| Formula | Space group | Case | Theory | Remark | Result | experiment |
|---|---|---|---|---|---|---|
| AlNb$_2$V$_3$ | P4/mmm, #123 | - | DFT (PBEsol) | - | DOS near E$_F$ (about ±0.2 eV) 0.957 states/eV per atom; shear modulus (VRH average) 50.17 GPa; isotropic Young's modulus in the Voigt–Reuss–Hill (VRH) scheme 137.1 GPa; single-crystal elastic constant C11 260.7 GPa; single-crystal elastic constant C12 137.2 GPa; single-crystal elastic constant C13 114.7 GPa | - |
| BaCa$_2$Pb | Cmcm, #63 | - | HSE06 hybrid DFT | - | DOS near E$_F$ (about ±0.2 eV) 0.243 states/eV per atom; shear modulus (VRH average) 13.96 GPa; isotropic Young's modulus in the Voigt–Reuss–Hill (VRH) scheme 34.51 GPa; ν (Hill average) 0.236; longitudinal sound speed in the polycrystalline material 3.082 km/s; polycrystalline transverse sound velocity 1.812 km/s | - |
| Hf2Zr2CN3 | R-3m | - | DFT-LDA | - | DOS near E$_F$ (about ±0.2 eV) 0.301 states/eV per atom | - |
| A15 PtV$_3$ | Pm$\bar{3}$n, #223 | - | DFT (PBEsol) | - | DOS near E$_F$ (about ±0.2 eV) 1.454 states/eV per atom | - |
| C11b AlCr$_2$ | I4/mmm, #139 | at p = 4 GPa | HLE17 | - | DOS near E$_F$ (about ±0.2 eV) 0.789 states/eV per atom; mean Fermi velocity ⟨v$_F$⟩ 2.936 10⁵ m/s | - |
| Ba2Mg4GaSn3 | P-4m2 | - | DFT-LDA | - | DOS near E$_F$ (about ±0.2 eV) 0.390 states/eV per atom | - |
| MgCu2WN4 | I-42m | - | DFT (PBEsol) | - | DOS near E$_F$ (about ±0.2 eV) 0.680 states/eV per atom | - |
| Nb$_8$Re | I4/mmm, #139 | - | HSE12s | - | DOS near E$_F$ (about ±0.2 eV) 0.974 states/eV per atom | - |
| Ta2W4Mo | R-3m | -2.4% uniaxial strain along [0001] | DFT (PBEsol) | - | DOS near E$_F$ (about ±0.2 eV) 0.404 states/eV per atom; energy difference ΔE with respect to the unstrained lattice 9.622 meV/atom; tension-positive uniaxial stress -8.096 GPa | - |
| GeMo$_3$Si$_5$ | I4mm, #107 | - | r2SCAN+rVV10 | - | DOS near E$_F$ (about ±0.2 eV) 0.073 states/eV per atom | - |
| AsCoPt | F$\bar{4}$3m, #216 | in the CoNiAs lattice | DFT (PBEsol) | - | DOS near E$_F$ (about ±0.2 eV) 0.659 states/eV per atom; mean Fermi velocity ⟨v$_F$⟩ 3.271 10⁵ m/s; maximum local spin moment 0.000 μB | - |
| CoIrMo$_2$ | P4/mmm, #123 | - | r2SCAN meta-GGA | - | DOS near E$_F$ (about ±0.2 eV) 0.530 states/eV per atom; mean Fermi velocity ⟨v$_F$⟩ 6.077 10⁵ m/s; shear modulus (VRH average) 152.8 GPa; isotropic Young's modulus in the Voigt–Reuss–Hill (VRH) scheme 392.3 GPa; single-crystal elastic constant C11 413.6 GPa; single-crystal elastic constant C12 266.9 GPa | - |
| Ta5C4N | R-3m | - | WC | - | DOS near E$_F$ (about ±0.2 eV) 0.309 states/eV per atom | - |
| Au$_4$CuGa | Cmmm, #65 | - | HSE12 | doubtful: it relaxed to a cell whose proportions differ from the given one's by over 8% | DOS near E$_F$ (about ±0.2 eV) 0.221 states/eV per atom | - |
| AgGa$_2$Pt$_2$Sc | P$\bar{3}$m1, #164 | - | SCAN | - | DOS near E$_F$ (about ±0.2 eV) 0.339 states/eV per atom | - |
| CoRu$_2$Sb | Fm$\bar{3}$m, #225 | (111) biaxial strain, ε$_∥$ = +3%, ε$_⊥$ = 0 | v2-sregTM | - | DOS near E$_F$ (about ±0.2 eV) 0.711 states/eV per atom; mean Fermi velocity ⟨v$_F$⟩ 2.896 10⁵ m/s; spin polarization P close to the Fermi level 58.98 %; maximum local spin moment 1.792 μB | - |
| PbSe$_2$Zn | P4/mmm, #123 | - | TASK | - | DOS near E$_F$ (about ±0.2 eV) 0.279 states/eV per atom | - |
| IrNiAg2Al6 | Amm2 | - | DFT (PBEsol) | - | DOS near E$_F$ (about ±0.2 eV) 0.247 states/eV per atom | - |
| infinite-layer SrCuO2 | P4/mmm | - | r2SCAN meta-GGA | - | DOS near E$_F$ (about ±0.2 eV) 0.175 states/eV per atom; mean Fermi velocity ⟨v$_F$⟩ 6.866 10⁵ m/s; shear modulus (VRH average) 73.42 GPa; isotropic Young's modulus in the Voigt–Reuss–Hill (VRH) scheme 183.9 GPa; single-crystal elastic constant C11 271.4 GPa; single-crystal elastic constant C12 123.4 GPa | - |
| LuMg$_3$Te$_4$ | Cmmm, #65 | - | PBEsol+SOC | - | DOS near E$_F$ (about ±0.2 eV) 0.359 states/eV per atom | - |
| LuFe2 | Fd-3m | - | WC | - | DOS near E$_F$ (about ±0.2 eV) 0.861 states/eV per atom; spin polarization P close to the Fermi level 20.94 %; maximum local spin moment 1.609 μB | ordered moment 1.7 μB (for Fe, by neutron diffraction) |
| Al$_4$As$_2$NSb | R3m, #160 | - | r2SCAN meta-GGA | doubtful: differences from other cells or methods may come from unequal k-meshes, smearings or other settings | DOS near E$_F$ (about ±0.2 eV) 0.086 states/eV per atom | - |
| Fe$_4$MnNiPd$_2$ | P4/mmm, #123 | - | DFT (PBEsol) | - | DOS near E$_F$ (about ±0.2 eV) 0.844 states/eV per atom; spin polarization P close to the Fermi level -11.78 %; maximum local spin moment 2.922 μB | - |
| NiRu$_3$Zr$_2$ | R$\bar{3}$m, #166 | - | rVV10 | - | DOS near E$_F$ (about ±0.2 eV) 1.181 states/eV per atom | - |
| Cr2Co | Fd-3m | - | PBEsol+SOC | - | DOS near E$_F$ (about ±0.2 eV) 1.075 states/eV per atom | - |
| Se$_3$V$_2$ | C2/m, #12 | uniaxial [010] strain of -0.8% | r2SCAN+D3(BJ) | doubtful: the average over energy may be far from the value at the Fermi level itself, and can even change the other way | DOS near E$_F$ (about ±0.2 eV) 0.360 states/eV per atom | - |
| CdCu$_3$Mg$_2$Y$_3$ | Amm2, #38 | - | MS-PBEl | - | DOS near E$_F$ (about ±0.2 eV) 0.776 states/eV per atom | - |
| ordered Hf$_{0.5}$Ti$_{0.5}$MoN | Pm, #6 | - | DFT-LDA | - | DOS near E$_F$ (about ±0.2 eV) 0.435 states/eV per atom | - |
| In$_3$Se | Imm2, #44 | - | MS1 | - | DOS near E$_F$ (about ±0.2 eV) 0.320 states/eV per atom; mean Fermi velocity ⟨v$_F$⟩ 9.059 10⁵ m/s | - |
| Co3Pd2Fe3 | P3m1 | - | DFT-LDA | doubtful | DOS near E$_F$ (about ±0.2 eV) 1.540 states/eV per atom; spin polarization P close to the Fermi level 8.81 %; maximum local spin moment 2.111 μB; magnetocrystalline anisotropy K per atom (K > 0 for an easy axis) -0.002 meV/atom; MCA energy density (+ easy axis, − easy plane) -0.032 MJ/m³; orbital magnetic moment of the most magnetic element 0.054 μB | - |
| Ni$_3$Sb$_2$ | Ibam, #72 | (001) biaxial strain, ε$_∥$ = +2%, ε$_⊥$ = 0 | DFT (PBEsol) | - | DOS near E$_F$ (about ±0.2 eV) 0.481 states/eV per atom; energy difference ΔE with respect to the unstrained lattice 10.24 meV/atom; average of the two in-plane principal stresses (tension taken as positive) 4.984 GPa | - |
| Ag$_3$Co$_6$Rh | P3m1, #156 | - | HSEsol | - | DOS near E$_F$ (about ±0.2 eV) 0.324 states/eV per atom; spin polarization P close to the Fermi level -23.32 %; maximum local spin moment 2.231 μB | - |